[HSE12] As3N5 (C2/c), at 10 GPa (remark: doubtful: the cell's symmetry or starting geometry may have kept it from a lower structure): calculated minimum direct band gap = 3.302 eV
[HSE06] ordered Zr2FePtSb0.5As1.5 (C2), -3% biaxial strain in the (100) plane: calculated minimum direct band gap = 1.994 eV
[Hartree-Fock] silver dicyanamide (Pnma), -3% biaxial strain in the (001) plane: calculated minimum direct band gap = 12.26 eV
[CAM-B3LYP] MgK2SiSe4 (I-42m): calculated minimum direct band gap = 5.189 eV
[LDA] C10H10Br6IN2P (C2/m): calculated minimum direct band gap = 0.485 eV
[PBEsol] strontium orthostannate (P42/ncm), +2.4% biaxial strain in the (001) plane: calculated minimum direct band gap = 2.729 eV [experiment: unstrained Sr2SnO4 (Cmce): optical gap = 4.6 eV (roughly, at an unstated temperature, by optical absorption)]
[HSE06] ordered MoSSe0.5Te0.5, ultrathin sheet, +2.4% biaxial strain in its plane: calculated minimum direct band gap = 1.658 eV, strain energy Es = 15.91 meV per atom, average in-plane stress σ2D (+ tensile, − compressive) = 3.393 N/m
[r²SCAN+rVV10] C14H12Cl6Si2 (P-1): calculated minimum direct band gap = 4.480 eV
[B1WC] C20H18 (C2), +1.2% biaxial strain in the (001) plane: calculated minimum direct band gap = 4.242 eV
[RS-DDH] SrMgO4 (C2), +1% biaxial strain in the (100) plane: calculated minimum direct band gap = 6.479 eV, median photon energy of the optical transitions = 13.07 eV
[QSGW] ordered Ga0.5In0.5P0.5As0.5 (Pmm2), at 0.5 GPa: calculated minimum direct band gap = 1.513 eV
[HSE06] InGaB2As4 (P1), on the lattice of InGaB2P4: calculated minimum direct band gap = 0.864 eV
[r²SCAN+D3(BJ)] C10H6Se2 (P-1), at 0.5 GPa: calculated minimum direct band gap = 2.384 eV
[LDA] ordered GaTe0.5S0.5 (R3m): calculated minimum direct band gap = 0.645 eV
[HSE06+D3] C10H22Cl4Se2Sn (C2/c): calculated minimum direct band gap = 4.008 eV
[vdW-DF2] cadmium zirconate (Pnma), at 5 GPa: calculated minimum direct band gap = 2.391 eV
[HSE06] Cu2SnS2Te (Imm2): calculated minimum direct band gap = 1.048 eV
[HSE06] Mg2BO3F (R-3c): calculated minimum direct band gap = 6.504 eV, G_Hill = 20.86 GPa, isotropic Young's modulus in the Voigt–Reuss–Hill (VRH) scheme = 57.61 GPa, C11 = 164.6 GPa, C12 = 67.49 GPa, C13 = 53.70 GPa
[HSE06+D3] C10H12O8 (P-1), at 1 GPa: calculated minimum direct band gap = 4.584 eV
[HSE06] AgCNSe (Pnnm): calculated minimum direct band gap = 3.004 eV, median photon energy of the optical transitions = 7.674 eV
[HSE06] lead(II) bromide (R-3m): calculated minimum direct band gap = 3.414 eV [experiment: PbBr2 (Pnma): band gap = 4.23 eV (from exciton spectrum)]
[HSE06+D3(BJ)] C9H8INO2S (P-1): calculated minimum direct band gap = 3.884 eV
[GW (G₀W₀@HSE06)] α-nitrogen (N), started as P213: calculated minimum direct band gap = 14.18 eV [experiment: N2 (Pa-3): optical gap = 8.5 eV (film, 6 K, VUV absorption)]
[B3LYP] Tl2BaCd2Se4 (C2/m), on the lattice of Cs2BaCd2Se4: calculated minimum direct band gap = 2.723 eV